Computed values

| formula | space group | case | theory | remark | result | expt. |
|---|---|---|---|---|---|---|
| YCu2 | Imma | (100) surface, 8.5 Å film | DFT (PBEsol) | - | mean nearest-neighbor separation 2.560 Å; film thickness measured between the outermost atomic centers 6.258 Å; shortest nearest-neighbor distance 2.419 Å | - |
| SiGe$_5$C$_4$ | Cm | - | DFT (PBEsol) | doubtful: it includes the strain energy of another functional's geometry | formation enthalpy 0.76 eV per atom | - |
| zinc telluride (ZnTe) | - | (10$\bar{1}$0)-oriented slab, roughly 11 angstroms thick | DFT (PBEsol) | - | cell parameter a 4.279 Å; cell parameter along the b axis 7.043 Å; mean nearest-neighbor separation 2.582 Å; distance between the outermost atomic planes 9.133 Å | - |
| Ca$_2$In$_2$SbAs | Pm | - | DFT (PBEsol) | - | mass per unit volume 4.902 g/cm³; mean nearest-neighbor separation 2.875 Å; mean nearest-neighbour (NN) distance of antimony for a coordination number of 7 3.096 Å; mean nearest-neighbour (NN) distance of arsenic for a coordination number of 7 3.021 Å | - |
| cesium rubidium gold germanide (Cs$_5$RbAu$_2$Ge$_8$) | Pm | - | DFT (PBEsol) | - | calculated E$_{gap}$ 0.88 eV | - |
| GeAsSe | Pnna | atomically thin sheet, 3L | r2SCAN+D3(BJ) | - | calculated E$_g$^dir 2.126 eV | - |
| TiTaRu2 | P4/mmm | (110) surface, 6.5 Å film | rev-vdW-DF2 | - | workfunction 4.81 eV | - |
| Heusler-type trimanganese silicide | - | neutral V$_{Mn}$ defect (next to 4 Mn and 4 Si), 32-atom supercell, Mn-rich conditions | MACE-MPA-0 (machine-learned potential) | - | formation energy 1.18 eV | - |
| magnesium cadmium oxide (Mg$_3$CdO$_4$) | C2/m | (0 1 0) face, 4.6-Å-thick slab | DFT (PBEsol) | - | electron affinity (EA) 3.91 eV | - |
| (11$\bar{2}$0)-oriented In$_3$Ga$_2$P$_2$As$_3$ surface | R3m | 8.2-Å-thick slab | r2SCAN meta-GGA | - | calculated E$_{gap}$ 1.47 eV | - |
| thallium scandium sulfide (TlScS$_2$) | P6$_3$/mmc | neutral V$_{Tl}$ defect, biaxially strained by +1% in the (0001) plane, cell of 32 atoms | LAK | - | calculated max. energy gap near E$_F$ 1.513 eV; calculated highest occupied to lowest unoccupied eigenvalue gap 0.000 eV | undoped TlScS2 (P63/mmc): band gap = 1.51 eV (optical) |
| (10$\bar{1}$0)-oriented NiAs-type SnCu surface | - | 7.1-Å-thick slab | r2SCAN meta-GGA | doubtful: it includes the strain energy of another functional's geometry | surface energy per unit area 0.97 J m-2 | - |
| zinc blende gallium phosphide | - | - | PBEsol+D3(BJ) | - | max. Γ phonon freq. (computed cell) 376.3 cm⁻¹ | - |
| (1 0 0)-oriented monoclinic cobalt monogermanide surface | - | 11.3-Å-thick slab | MACE-MPA-0 (machine-learned potential) | - | surface energy per unit area 1.71 J m-2 | - |
| indium gallium arsenide (In$_3$Ga$_2$As$_5$) | Cm | neutral Li$_{i}$ defect, supercell size: 30 atoms, reference: pure elements | r2SCAN meta-GGA | doubtful | formation energy 0.01 eV | - |
| Sn2CGe | R3m | (11-20) surface, 5.9 Å film | DFT (PBEsol) | - | surface energy per unit area 0.42 J m-2 | - |
| intermetallic GdNi$_5$ | P6/mmm | - | DFT (PBEsol) | - | cell parameter a 4.825 Å; c 3.901 Å; mass per unit volume 9.517 g/cm³; mean nearest-neighbor separation 2.461 Å; mean nearest-neighbour (NN) distance of nickel for a coordination number of 6 2.400 Å | a = 4.906, c = 3.968 Å (CaCu5 type), density = 9.07 g/cm³ (CaCu5 type, X-ray density from lattice constants) |
| cesium tin lead iodide (Cs$_2$SnPbI$_6$) | Pmn2$_1$ | - | r2SCAN meta-GGA | - | conduction-band effective mass 0.60 m_0 | - |
| (11$\bar{2}$0)-oriented Al$_5$P$_4$As surface | R3m | 7.8-Å-thick slab | HSE06 hybrid DFT | - | electron affinity (EA) 4.09 eV | - |
| ReSTe | I$\bar{4}$m2 | - | r2SCAN meta-GGA | - | cell parameter a 7.167 Å; c 10.13 Å | - |
| nickel(III) oxide (Ni$_2$O$_3$) | R$\bar{3}$c | (0001) face, 4.4-Å-thick slab | r2SCAN meta-GGA | - | largest local spin magnetic moment μ$_{spin}$ 1.429 μ_B | - |
| C54 TiSi2 | Fddd | (001) surface, 6.4 Å film | PET-OMat-S (machine-learned potential) | - | surface energy per unit area 1.73 J m-2 | - |
| sodium lithium chloride (NaLi$_3$Cl$_4$) | Pm$\bar{3}$m | - | DFT (PBEsol) | - | bulk modulus K 33 GPa | - |
| SnGe$_7$Si$_2$ | Cm | B$_{Ge}$ defect (site 4 of 7), on 1 of 21 sublattice sites | DFT (PBEsol) | - | cell parameter a 6.883 Å; cell parameter along the b axis 3.974 Å; c 16.59 Å; average nearest-neighbor distance at the 4-coordinate dopant site 2.134 Å; change in cell volume per atom -3.551 % | - |